First-principles data

Q: What does PBE give for the Li-Zr-Pt compound LiZrPt2 (Fm-3m, cubic) (at 2 gigapascals)?
A: The DOS within ~0.2 eV of EF is 0.482 states/eV per atom and the Fermi velocity averaged over the Fermi surface is 7.375 10⁵ m/s.

Q: What does PBEsol give for potassium iodide (KI) (Fm-3m, cubic) (remark: without LO-TO splitting)?
A: The top zone-centre optical mode is 99 cm^-1.
Experiment gives KI (Fm-3m) a highest zone-centre phonon of 101 cm⁻¹ (film, far-infrared transmission).

Task: estimate the PBEsol+D3 result for the indium aluminum phosphide InAl5P6 (P31m, trigonal).
Answer: harmonic mean of the directional hole effective masses 0.402 mₑ

Q: What does PBE give for the potassium strontium arsenide K5Sr2As3 (I4/mmm, tetragonal)?
A: The theoretical density is 2.689 g/cm³, the average nearest-neighbor distance ⟨dNN⟩ is 3.394 Å, the a-axis lattice constant is 5.468 Å, the length of lattice vector c is 24.61 Å and the mean first-shell distance at the As site is 3.489 Å.

Q: What does GFN1-xTB (tight binding) give for GeSi4C5 (I-4m2, tetragonal)?
A: The volume is 11.5 A^3/atom.

Task: estimate the MACE-MPA-0 (machine-learned potential) result for titanium orthosilicate (TiSiO4) (Cmmm, orthorhombic).
Answer: K0 248 GPa

Q: What does LDA give for the indium gallium aluminum nitride In2GaAlN4 (Pm, monoclinic) (under biaxial strain of +3% in the (010) plane)?
A: The calculated VBM–CBM gap is 0.39 eV.

Q: What does LDA give for CaPbSe2 (R-3m)?
A: The elastic tensor component C13 is 44.62 GPa, the elastic tensor component C33 is 90.96 GPa, the elastic tensor component C44 is 49.20 GPa, the Hill-averaged Poisson ratio is 0.262, the longitudinal wave velocity of the polycrystalline aggregate is 4.014 km s⁻¹ and the isotropic aggregate VS is 2.281 km s⁻¹.

Task: estimate the PBE+D3(BJ) result for ReSSe (P6_3mc, hexagonal).
Answer: K0 56 GPa

Q: What does PET-OMat-S (machine-learned potential) give for the cadmium zinc telluride CdZn4Te5 (I-4m2, tetragonal) (at 6 gigapascals)?
A: The volume is 27.5 A^3/atom.

Q: What does r2SCAN give for half-Heusler MgAuSn (F-43m)?
A: The volume is 22.2 A^3/atom.
Experiment gives it a volume of 21.95 Å³/atom (diffraction).

Task: estimate the PBEsol result for LiSbS2 (C2/c, monoclinic) (remark: doubtful).
Answer: average nearest-neighbor distance ⟨dNN⟩ 2.606 Å, minimum first-shell coordination distance d_min of Sb 2.586 Å and distance from Sb to its farthest first-shell neighbor 2.791 Å

Q: What does r2SCAN give for LaTaN2O (Fmmm, orthorhombic)?
A: The distance from Ta to its farthest first-shell neighbor is 2.068 Å.

Q: What does SevenNet-0+D3(BJ) (machine-learned potential) give for Th2N2S (I4/mmm, tetragonal) (remark: without LO-TO splitting)?
A: The top zone-centre optical mode is 592 cm^-1.

Task: estimate the PBEsol result for the titanium gallium antimonide TiGaSb (Fdd2, orthorhombic) ([001]–[010] shear strain: +2.25%).
Answer: calculated VBM–CBM gap 0.00 eV

Q: What does PBE give for ZrTaSiGe (Pmm2, orthorhombic) (at 16 gigapascals)?
A: The a-axis lattice constant is 3.677 Å, the b is 7.519 Å, the length of lattice vector c is 4.602 Å, the theoretical density is 9.732 g/cm³ and the average nearest-neighbor distance ⟨dNN⟩ is 2.610 Å.

Task: estimate the PBEsol result for Zn2GaAl3O8 (R-3m).
Answer: K0 198 GPa

Task: estimate the PBE result for Li3As2SbO6 (C2/m, monoclinic).
Answer: volume 12.1 A^3/atom

Task: estimate the PBE result for the titanium nickel indium phosphide Ti2Ni2InP (R3m, rhombohedral) (remark: without LO-TO splitting).
Answer: top zone-centre optical mode 319 cm^-1

Task: estimate the r2SCAN result for the Ir-Cu-Al compound IrCu3Al8 (C222, orthorhombic) (under biaxial strain of -3% in the (010) plane).
Answer: a-axis lattice constant 4.714 Å, b 8.664 Å, length of lattice vector c 8.349 Å, theoretical density 5.831 g/cm³, average nearest-neighbor distance ⟨dNN⟩ 2.483 Å and minimum first-shell coordination distance d_min of Ir 2.357 Å

Task: estimate the PBEsol result for BiPd (P21/c).
Answer: volume 21.1 A^3/atom
Experiment gives BiPd (P63/mmc) a volume of 22.04 Å³/atom (diffraction).

Q: What does r2SCAN give for K2Ni2Sn2O7 (P-31m)?
A: The magnetic moment is 0.31 μB per atom.

Task: estimate the PET-MAD-S 1.6 (machine-learned potential) result for MgCu2GeTe4 (I-4, tetragonal).
Answer: elastic tensor component C44 26.67 GPa, Hill-averaged Poisson ratio 0.327, longitudinal wave velocity of the polycrystalline aggregate 3.707 km s⁻¹, isotropic aggregate VS 1.880 km s⁻¹ and Debye temperature from elastic constants 205.5 K

Q: What does SCAN give for rock-salt yttrium monoselenide?
A: The calculated VBM–CBM gap is 0.00 eV.
In the lab, YSe (Fm-3m) shows a band gap of 0 eV (a metal, no gap).

Q: What does PBEsol give for the Au-Cu-Sn compound Au5CuSn6 (P-3m1, trigonal) (under biaxial strain of -0.8% in the (0001) plane)?
A: The volume is 21.6 A^3/atom.

Q: What does PET-OMat-S (machine-learned potential) give for Ca2NiMoO6 (Fm-3m)?
A: The volume is 12.0 A^3/atom.

Task: estimate the LDA result for VRuSi (F-43m).
Answer: ΔHf -0.22 eV/atom

Q: What does PBE0@PBE give for a sheet of InGaSSe (-1% biaxial strain in its plane)?
A: The calculated VBM–CBM gap is 3.32 eV.

Task: estimate the PET-OMat-S (machine-learned potential) result for the La-Mg compound LaMg2 (P6_3/mmc, hexagonal).
Answer: ΔHf -0.11 eV/atom

Task: estimate the MACE-MPA-0 (machine-learned potential) result for NaAg2PS4 (I-42m, tetragonal) (uniaxial strain ε = -2.4% along [001]).
Answer: E_strained − E_unstrained 0.560 meV per atom and uniaxial stress σ (positive in tension) -0.324 GPa

Task: estimate the PBE result for lead metastannate (PbSnO3) (P4mm, tetragonal).
Answer: volume 14.5 A^3/atom
Experiment gives PbSnO3 (Fd-3m) a volume of 15.39 Å³/atom (diffraction).

Q: What does r2SCAN give for In2GaAlO6 (P-6m2)?
A: The electron effective mass m* is 0.26 mₑ.